First-principles data

[DFT (PBE)] Ruddlesden-Popper Ba2RuO4: net moment = 0.22 μB/atom
[vdW-DF] 1T-CrTe2, atomically thin sheet, 4-layer slab: net moment = 0.82 μB/atom
[DFT (PBEsol)] CoAgAl2 (P4/mmm): net moment = 0.13 μB/atom
[DFT (PBE)] NiCr2Te4 (No. 12): net moment = 0.76 μB/atom
[DFT (PBEsol)] VSn2MoO8 (No. 44): net moment = 0.25 μB/atom
[HSEsol] Tl2VCS (No. 187): net moment = 0.20 μB/atom
[DFT (PBE)] Mn3Pd2Au (No. 65): net moment = 2.13 μB/atom
[vdW-DF-C09] L12 Ni3Fe (Pm-3m), (111) surface, 10.2 Å film: net moment = 1.23 μB/atom
[r2SCAN meta-GGA] PdNi (No. 187), (11-20) slab, d_slab = 9.3 Å: net moment = 0.60 μB/atom
[DFT (PBE)] TiN, (11-20)-oriented film, thickness: approx. 7 Å: net moment = 0.11 μB/atom
[revPBE] Mn3Ge (No. 221), (111) slab, d_slab = 10.4 Å: net moment = 1.39 μB/atom
[r2SCAN meta-GGA] FeCoB2 (Pmn21): net moment = 0.32 μB/atom
[optB88-vdW] Ti2Cl3Br3 (No. 8), atomically thin sheet, 1-layer: net moment = 0.25 μB/atom
[DFT-LDA] Heusler MnNi2Ge, (110) slab, d_slab = 4.1 Å: net moment = 1.19 μB/atom
[DFT-LDA] TaTiO4 (No. 65), (010) slab, d_slab = 6.8 Å: net moment = 0.13 μB/atom
[DFT (PBEsol)] MnFeNi (Pmmm), (110) surface, 8.0 Å film (remark: doubtful): net moment = 0.58 μB/atom
[r2SCAN meta-GGA] NbTiO4 (No. 119), (100) slab, d_slab = 5.9 Å: net moment = 0.04 μB/atom
[DFT (PBE)] B2 NiMn (No. 221): net moment = 2.16 μB/atom
[DFT (PBEsol)] YCrO3 (No. 62) (remark: not the ground state): net moment = 0.60 μB/atom
[r2SCAN+rVV10] B20 MnSi (P213): net moment = 0.98 μB/atom; vs measured: saturation moment per atom 0.2 μB (below Curie temperature)
[PW91] V2SnPtS4Se4, sheet: net moment = 0.17 μB/atom
[DFT (PBEsol)] Ni2Ag3 (No. 12): net moment = 0.09 μB/atom
[DFT (PBE)] KRbMn2F6 (Fm-3m) (remark: not the ground state): net moment = 1.00 μB/atom
[PW91] Mn2SbBi (No. 187), (11-20) slab, d_slab = 8.4 Å: net moment = 1.77 μB/atom
[DFT (PBEsol)] TiVO4 (No. 7): net moment = 0.17 μB/atom
[DFT-LDA] AgCrTe2 (No. 160), (11-20) slab, d_slab = 6.2 Å: net moment = 0.75 μB/atom
[DFT (PBEsol)] Mo4FeCoB4 (No. 83): net moment = 0.20 μB/atom
[DFT-LDA] L10-ordered MnGa, (110) slab, d_slab = 3.8 Å: net moment = 1.65 μB/atom
[r2SCAN meta-GGA] CoRu (No. 166), (11-20) slab, d_slab = 9.0 Å: net moment = 1.09 μB/atom
[DFT (PBEsol)] Cu2Sb-type MnAlGe, (100) slab, d_slab = 5.8 Å: net moment = 0.75 μB/atom
[DFT (PBEsol)] tetrataenite (NiFe): net moment = 1.65 μB/atom; vs measured: Fe0.5Ni0.5 (alloy, Fm-3m): saturation moment per atom 1.69 μB (experimental value quoted from Swartzendruber et al.)
[DFT (PBEsol)] VFe, (110) film, about 10 Å thick (remark: doubtful): net moment = 0.18 μB/atom